Simulation summary

The (010) surface of W2Si3Ge (space group Amm2) (9.1 Å film) was studied in DFT-LDA, where its vacuum work function equals 4.65 eV.
Within GGA-PBE, the (1 1 0) surface of SrMg (space group Pm$\bar{3}$m, No. 221) (11.8 Å film) is found to have a vacuum work function of 2.78 eV.
Within r2SCAN meta-GGA, the (001) surface of MnAl12 (space group Im-3) (7.4 Å film) is found to have a vacuum work function of 4.03 eV.
The (100) surface of Ta3WN4 (space group Imm2) (7.3 Å film) was studied in r2SCAN meta-GGA, where its vacuum work function equals 4.69 eV.
The (110) surface of Li2AgCd (space group F-43m) (6.9 Å film) was studied in GGA-PBE, where its vacuum work function equals 3.66 eV.
Within rSCAN, a (111) film of Mg3Cd (about 8 Å thick) is found to have a vacuum work function of 4.03 eV.
The (1 1 0) surface of TiGeSi (space group F222, No. 22) (8.5 Å film) was studied in GGA-PBEsol, where its vacuum work function equals 4.07 eV.
Within HSE06 hybrid DFT, a (100) film of NaZnSb (about 11 Å thick, with In for the outermost Na) (remark: doubtful: this k-mesh is coarse for a metal) is found to have a vacuum work function of 4.43 eV.
Within WC, the (0001) surface of hcp Cu (space group P63/mmc) (4.1 Å film) (remark: doubtful) is found to have a vacuum work function of 4.93 eV. In experiments on Cu (fcc, Fm-3m), the work function is 4.65 eV (polycrystal, photoelectric).
The (1 1 0) surface of WGeSi (space group I4mm, No. 107) (13.9 Å film) was studied in optB86b-vdW, where its vacuum work function equals 4.54 eV.
The neutral point defect Sb$_{\mathrm{Te}}$ (next to 4 Bi and 2 Sb) in a sheet of BiSbTe$_3$ (20-atom cell) was studied in SCAN, where its vacuum work function equals 5.11 eV.
A 2D form of NbSe$_2$ (space group P6$_3$/mmc, No. 194) (2 layers) was studied in vdW-DF-cx, where its vacuum work function equals 5.68 eV. As measured, NbSe2 (P63/mmc) has a work function of 5.9 eV.
Within GGA-PBE, the (1 1 0) surface of ScNbSi$_2$ (space group Pmn2$_1$, No. 31) (9.8 Å film) is found to have a vacuum work function of 4.05 eV.
The point defect Si$_{\mathrm{Sb}}$ (site 2 of 2) in a sheet of GeSb$_2$Te$_4$ (25% Si) was studied in optB88-vdW (remark: doubtful), where its vacuum work function equals 4.70 eV.
Within GGA-PBE, the (0 0 1) surface of Co (space group Fd$\bar{3}$m, No. 227) (4.3 Å film) is found to have a vacuum work function of 3.95 eV. In the lab, Co (P63/mmc) shows a work function of 4.97 eV (measured in UHV).
A thin film exposing the (010) face of Pt$_2$GeSi (about 12 Å thick (on the ordered crystal's own axes), with Pb for the outermost Ge) was studied in GGA-PBEsol, where its vacuum work function equals 4.18 eV.
The (1 0 1) surface of Na$_2$Au (space group I4/mcm, No. 140) (8.8 Å film) was studied in GGA-PBEsol, where its vacuum work function equals 2.81 eV.
Within GGA-PBE, the (1 1 0) surface of Au (space group Fm$\bar{3}$m, No. 225) (4.3 Å film) is found to have a vacuum work function of 5.07 eV. Experimentally, it has a work function of 5.28 eV (fcc, (110) 1x2 reconstructed, (110) face, UPS secondary electron cut-off).
The (1 1 0) surface of CoPt$_2$Ni (space group Pmmm, No. 47) (6.4 Å film) was studied in PW91, where its vacuum work function equals 5.24 eV.
The (110) surface of Nb (space group Im-3m) (14.0 Å film) was studied in GGA-PBE, where its vacuum work function equals 4.51 eV. Experimentally, the (110) surface of Nb (Im-3m) has a work function of 4.63 eV ((110) face).
The (0 1 0) surface of PdNiGeSi (space group Pmc2$_1$, No. 26) (6.1 Å film) was studied in GGA-PBE, where its vacuum work function equals 4.18 eV.
Within GGA-PBE, the (11$\bar{2}$0) surface of VNbCN (space group P3m1, No. 156) (5.8 Å film) is found to have a vacuum work function of 3.95 eV.
Within WC, the (010) surface of RhPtO4 (space group Cmmm) (6.4 Å film) is found to have a vacuum work function of 6.74 eV.
A 2D form of 1T-CrTe$_2$ (3 layers) was studied in r2SCAN+rVV10, where its vacuum work function equals 5.56 eV.